We ran PBEsol on Hf1 Si4 Ti1 Zr2 in Pm and found that its formation energy is -0.93 eV/atom.

We ran MACE-MPA-0+D3(BJ) (machine-learned potential) on a 2D form of Mo2 S6 W1 in Cm (1 layer) and found that its formation energy is -0.88 eV/atom.

We ran PET-OMat-S (machine-learned potential) on Nb1 Se4 V1 in P21/c and found that its formation energy is -0.62 eV/atom.

When Al2 C1 Hf4 N1 in P-3m1 is calculated with PET-OMat-S (machine-learned potential), the formation energy is -0.92 eV/atom.

We ran PBEsol on ordered W0.5Mo0.5Si2 in Cmmm and found that its formation energy is -0.53 eV/atom.

We ran PBE on Ge2BiSbTe2Se3 in Cm and found that its formation energy is -0.18 eV/atom.

When GST225 in Cm is calculated with PBEsol, the formation energy is -0.06 eV/atom. As measured, Ge2Sb2Te5 (layered tetradymite-like, P-3m1) has a formation enthalpy of -96.16 kJ/mol (298 K, silver-saturated, extrapolated from 455-505 K, EMF of galvanic cells).

We ran LDA on Co2 Ni1 in P-3m1 (remark: doubtful: it includes the strain energy of another functional's geometry) and found that its formation energy is 0.01 eV/atom.

We ran PBE on Al2 Ga2 Sr1 in Imm2 (remark: doubtful: it includes the strain energy of another functional's geometry) and found that its formation energy is -0.37 eV/atom.

We ran SevenNet-l3i5 (machine-learned potential) on Hf1 Re6 V2 Zr3 in P3m1 and found that its formation energy is -0.39 eV/atom.

We ran PBEsol on ordered Hf0.5Ti0.5O2 in P21212 and found that its formation energy is -3.38 eV/atom. Experimentally, HfTiO4 (orthorhombic alpha-PbO2 type, disordered, Pbcn) has a formation enthalpy of -2034 kJ/mol (powder, 298 K, oxide-melt solution calorimetry with tabulated oxide enthalpies).

We ran PBEsol on ordered Zr0.5Ti0.5 in P-3m1 and found that its formation energy is 0.05 eV/atom.